A sheet of BiSbSeTe2 (space group Pm) (1 layer) was studied in PBE+D3(BJ), where its calculated band gap equals 0.91 eV.
hexagonal ordered Hf$_{0.25}$Zr$_{0.75}$ (11$\bar{2}$0) (space group P$\bar{6}$m2) (slab thickness = 9.5 Å) was studied in LDA (VWN) (remark: doubtful), where its density of states within about 0.2 eV of the Fermi level equals 1.036 states/eV per atom.
B on the Si site (B$_{Si}$) (next to 4 Si) in cubic Si$_5$C$_3$ (space group P$\bar{4}$3m) (1 out of 20) was studied in PET-OMat-S (machine-learned potential), where its substitution energy equals -1.68 eV.
Within PBE, trigonal SnLi$_2$N$_2$ (10$\bar{1}$1) (space group P$\bar{3}$m1) (slab thickness = 7.6 Å) is found to have a surface energy of 0.72 J/m2.
orthorhombic NiFe$_3$B$_2$ (110) (space group Fmm2) (slab thickness = 5.4 Å) was studied in PBEsol, where its density of states within about 0.2 eV of the Fermi level equals 0.786 states/eV per atom, its spin polarisation near the Fermi level equals -39.68 % and its largest spin moment on one atom equals 2.645 μB.
Within PBE, orthorhombic ordered In$_{0.5}$Al$_{0.5}$N (010) (space group Pmc2$_1$) (slab thickness = 17.4 Å) is found to have a mean distance to the nearest neighbour of 1.961 Å, a distance between the film's outermost nuclei of 15.23 Å and a shortest distance between two atoms of 1.895 Å.
Within r2SCAN+D3(BJ)-ATM, GaTeCl (space group Pnnm) is found to have a volume of 29.1 Å³/atom. As measured, it has a volume of 28.80 Å³/atom (diffraction).
The (100) face of lautite (CuAsS) (slab thickness = 5.7 Å) was studied in PBEsol, where its calculated band gap equals 0.15 eV.